First-principles data

According to LAK, monoclinic CsTiSe$_{2}$ in C2/c, no. 15 (-3% biaxial strain parallel to (100)) has a maximum local spin moment of 0.884 μ_B.
At the HSE level, hexagonal TaW$_{4}$MoN$_{6}$ in P-6m2, no. 187 (remark: doubtful: it includes the strain energy of another functional's geometry) shows an E$_{form}$ of -0.3 eV per atom.
According to r2SCAN+SOC, tetragonal ordered Cs$_{0.5}$Rb$_{0.5}$F$_{2}$ in P4/mmm, no. 123 (remark: doubtful: it includes the strain energy of another functional's geometry) has an energy relative to the Cmmm ordering of -0.537 meV per atom.
According to r²SCAN, orthorhombic MnFe$_{2}$ in Fmmm, no. 69 (+0.8% biaxial strain parallel to (001)) has a density of states within about 0.2 eV of the Fermi energy of 0.790 states/eV per atom, a mean magnitude of the group velocity on the Fermi surface of 3.575 10⁵ m/s, a spin polarization near E$_{F}$ of 48.78 % and a maximum local spin moment of 2.424 μ_B.
According to rSCAN, monoclinic ordered GaP$_{0.6}$As$_{0.4}$ in C2, no. 5 (-3% biaxial strain parallel to (010)) (remark: doubtful) has an effective mass of electrons of 0.30 m₀.
According to LDA, Co2FeGa in Fm-3m has a net magnetization of 1.2 μB/atom. Experiment gives it a saturation moment per atom of 1.292 μB.
At the PBEsol0 level, rhombohedral InGaMgO$_{4}$ in R3m, no. 160 shows a calculated lowest direct band-gap energy E$_{dir}$ of 4.470 eV.
According to GGA-PBEsol, orthorhombic Mn$_{3}$Co$_{2}$Ni$_{7}$ in Pmmm, no. 47 has a unit-cell edge length a of 3.466 angstrom, a cell length b of 3.505 angstrom, a length of lattice vector c of 10.52 angstrom, a theoretical density of 9.018 g/cc, a mean nearest-neighbor separation of 2.459 angstrom and a shortest Mn–X distance (X in the first shell) of 2.450 angstrom.
According to PET-MAD-S 1.6 (machine-learned potential), monoclinic Hf$_{2}$Ta$_{3}$Bi$_{4}$ in Cm, no. 8 has an E$_{form}$ of 0.1 eV per atom.
At the r2SCAN-L level, VPt3 in Pm-3m (+3% biaxial strain in the (001) plane, other dimensions held) (remark: doubtful) shows a mean magnitude of the group velocity on the Fermi surface of 2.469 10⁵ m/s.
According to GGA-PBEsol, rhombohedral CsRb$_{2}$Ag$_{3}$BiSb in R3m, no. 160 has a unit-cell edge length a of 6.380 angstrom, a length of lattice vector c of 23.03 angstrom, a theoretical density of 5.879 g/cc and a mean nearest-neighbor separation of 3.124 angstrom.
At the r2SCAN+rVV10 level, trigonal W$_{2}$Pb$_{2}$S$_{5}$Se$_{3}$ in P3m1, no. 156 (2 GPa) shows a density of states within about 0.4 eV of the Fermi energy of 0.395 states/eV per atom.
According to GGA-PBEsol, cubic CuHf in Pm-3m, no. 221 has a Debye temperature (elastic) of 205.2 K.
At the HSE level, orthorhombic tin telluride in Pnma, no. 62 (+0.5% [010] uniaxial strain) shows a calculated electronic band gap of 0.5 eV. In experiments on unstrained SnTe (Fm-3m), the band gap is 0.3 eV (0 K).
According to TM, tetragonal magnesium indium sulfide in I422, no. 97 (4 GPa) has a threshold energy for strong absorption (10 per micrometer) of 2.776 eV, a power reflection coefficient at 589 nm of 27.15 %, a RI at 589 nm of 3.168, an optical extinction coefficient at a wavelength of 589 nm of 0.146, a RI at 193 nm of 2.150 and an optical extinction coefficient at a wavelength of 193 nm of 2.092.
According to rMS-RPBEl, TiPtGe in P4/nmm (+0.75% biaxial strain in the (001) plane) has a density of states within about 0.2 eV of the Fermi energy of 0.298 states/eV per atom, an E(ε) − E(0) of 1.113 meV per atom and a mean in-plane stress σ$_{∥}$ (positive = tensile) of 1.432 GPa.